First-principles data

compound, space group, case, theory, remark, result, observed
"TiN: the TiN(001) surface with 1 Cl, 1 O and 1 H added, and 1 Ti removed, structure ca0db9", -, -, our DFT code (PBEsol), -, relative energy (starting structure = 0) -0.60 eV, -
LiGdCu2As2, P-3m1, -, DFT-r2SCAN, the magnetic order is undecided, largest local moment 7.02 μB; saturation magnetisation μ_0M_s 0.82 T; magnitude of the spin polarization at the Fermi level 81 %; E(lowest non-FM order) − E(FM) 2 meV per magnetic atom, -
"Cu2O containing 10^20.7 Mg atoms/cm³, grown at 850 °C and anion richness 0.1 (0 = anion-poor, 1 = anion-rich)", -, -, VASP (PBEsol), -, acceptor depth 0.145 eV, -
Mg3Au, P63/mmc, (10-12) surface, DFT-r2SCAN, -, γ_surf 0.96 J/m², -
threefold vacancy beside Sr in ZrO2 at Δμ(O) = −4.5 eV, -, -, "VASP (PBEsol, Makov-Payne)", -, thermal ionization energy of the first trapped electron 0.636 eV; effective correlation energy U 0.692 eV; BE 1.50 eV, -
H2Ir9Pt6Ti3, No. 21, spin-unpolarized, DFT-r2SCAN, -, volume 13.6 Å³/atom, -
Mg2O3Zn, No. 164, -, DFT-r2SCAN, -, "Debye average elastic wave velocity (vm) 5.16 km/s; longitudinal sound velocity along the fastest direction 8.61 km/s; slowest speed of sound in any crystal direction 3.90 km/s; longitudinal acoustic impedance of the polycrystalline aggregate 38.6 MRayl; κ_min (Cahill, 300 K) 1.57 W/mK", -
"Si: silicon with 1 C, 1 F and 1 H added, and 2 Si removed, structure e685c0", -, -, our DFT code (PBEsol), -, relative energy (starting structure = 0) -1.06 eV, -
NaScSe2, R-3m, interstitial H, "r2SCAN, against HSE06's band edges", -, donor level below the CBM 0.92 eV; acceptor ionization energy 1.29 eV; distance of the deepest charge transition level from the closer band edge 0.92 eV, -
Cd3Cl16HgNa8, No. 6, -, DFT-r2SCAN, -, volume 24.2 Å³/atom, -
"GeF3(NMe2), 200 °C", -, -, our DFT code (PBE-D3), -, "reaction energy on the oxide surface -0.14 eV; log10 selectivity towards oxide 0.50; log₁₀ of the saturation dose for coating the hole, in Pa·s 1.99; log10 of the coated area fraction on the slower surface -0.14", -
Cs2S2O6, P63mc, -, DFT-r2SCAN, -, volume 20.4 Å³/atom, volume = 20.19 Å³/atom (diffraction)
indium antimonate, No. 14, -, G0W0@r2SCAN, -, theoretical G0W0 band gap 3.27 eV, -
Ca2ISb, No. 166, -, DFT-r2SCAN, -, magnetic moment per atom 0.00 μ_B/atom, -
CaS2Sn, No. 14, -, DFT-HSE06, -, theoretical energy gap 1.20 eV, -
B4Co4HfMg2, No. 139, -, DFT-r2SCAN, -, magnetic moment per atom 0.00 μ_B/atom, -
HO-Si(NH)-S-Si-OH dimer configuration, -, -, r2SCAN ΔSCF with a full core hole, -, shift of the oxygen 1s core level 0.56 eV; Si 2p core-level shift of the left atom 1.56 eV; Si 2p chemical shift for the right-hand atom 1.44 eV, -
Li3MgO6Tc, No. 5, -, DFT-HSE06, -, theoretical smallest direct gap 2.36 eV, -
Cd4GeSe6, No. 9, hydrogen interstitial, a hydrogen-like model (on r2SCAN+rVV10's band mass), a hydrogen-like estimate, donor level below the CBM 0.02 eV; distance of the deepest charge transition level from the closer band edge 0.02 eV, -
ScGa2AlO6, R3, -, DFT-r2SCAN, -, formation energy per atom -2.78 eV atom⁻¹, -
CInRh3, No. 221, -, DFT-r2SCAN, -, magnetic moment per atom 0.00 μ_B/atom, -
"ZnSe grown in a hydrogen ambient (10^0 bar, 600 °C, anion share 0) with N at a doping level of 10^18 cm⁻³", -, -, VASP (PBEsol), -, log₁₀(p/cm⁻³) 16.76; acceptor depth 0.0820 eV; supersaturation of the dopant -0.211 eV, -
4H polytype of SiC containing 10^19.1 Al dopant atoms/cm³ after 2100 °C growth in a 10^−1 bar hydrogen ambient with anion share 1 followed by annealing at 1200 °C, -, -, HSE06 with charged-cell correction, "hydrogen from H2 or its compound with the anion, whichever gives it the lower chemical potential", acceptor depth 0.213 eV, -
α-yttrium sulfofluoride, No. 129, -, DFT-r2SCAN, -, mean specific surface energy of the Wulff polyhedron 0.71 J/m²; Wulff area fraction of the main facet family 49 %; flatness of the Wulff construction 1.4; elongation of the equilibrium crystal shape 1; Wadell sphericity of the Wulff polyhedron 0.90; E_f of a 5 nm nanoparticle -3.253 eV atom⁻¹, -